HSE06 run on Pb5SSe4 [R3m] finished: E_f = -0.43 eV per atom
r2SCAN run on Mn2Hg2SeTe3 [P3m1] (remark: not the ground state; without LO-TO splitting) finished: highest Γ-point phonon frequency = 193 cm-1
r2SCAN run on zinc-blende aluminium arsenide, -0.75% equibiaxial strain in (110) finished: crystal density = 3.737 g/cc, mean nearest-neighbour (NN) spacing = 2.446 Å, shortest center-to-vertex distance in the Al coordination polyhedron = 2.446 Å, longest center-to-vertex distance in the Al coordination polyhedron = 2.454 Å, strain along the (110) plane normal = 0.449 %; vs measured: unstrained AlAs (zincblende, F-43m): density 3.76 g/cm³ (calculated from lattice parameter)
PBEsol run on MgAg2SiS4 [I-42m], pressure: 4 GPa finished: static k value = 8.3
HSE06 run on Cd3Hg2Zn3S8 [P3m1] finished: lowest ω_opt(Γ) (< 0 if imaginary) = 19.29 cm-1
SevenNet-0 (machine-learned potential) run on RhPdAg4 [Pmmm] (remark: without LO-TO splitting) finished: highest Γ-point phonon frequency = 181 cm-1
PBEsol run on Na2GeMoN4 [I-4], uniaxial [001] strain of +1.6% (remark: without LO-TO splitting) finished: highest Γ-point phonon frequency = 957 cm-1
PBEsol run on TiVMoCu [F-43m] finished: V/N = 13.9 Å³/atom
MS2 run on TaSi [Immm] finished: V/N = 16.2 Å³/atom
PBEsol run on La2Al3Ga [Pmm2] (remark: doubtful) finished: electronic density of states near the Fermi level (within about 0.2 eV) = 0.729 states/eV per atom
optB88-vdW run on Rb2LiIrI6 [P-3m1], pressure: 4 GPa finished: lowest ω_opt(Γ) (< 0 if imaginary) = -30.08 cm-1
AM05 run on Nb4WMo3 [P4/mmm] finished: V/N = 16.3 Å³/atom
PBEsol run on La2AgSn3 [Cm] finished: electronic density of states near the Fermi level (within about 0.2 eV) = 0.588 states/eV per atom, isotropic shear modulus μ (Hill approximation) = 33.13 GPa, E_VRH = 85.38 GPa, intraband plasma frequency ωp (isotropic average) = 2.499 eV, directionally averaged resistivity–mean free path product = 30.46 10⁻¹⁶ Ω m², ν_VRH = 0.289
r2SCAN run on Cd2Si2P3As [C2] finished: cell parameter a = 12.01 Å, b = 5.730 Å, unit-cell parameter c = 5.770 Å, crystal density = 4.259 g/cc, mean nearest-neighbour (NN) spacing = 2.345 Å, β angle of the conventional unit cell = 118.2 °
PBEsol run on C49 hafnium disilicide [Cmcm] finished: V/N = 15.9 Å³/atom; vs measured: volume 16.23 Å³/atom (diffraction)
LDA run on YSbO4 [Cmmm] finished: E_f = -2.69 eV per atom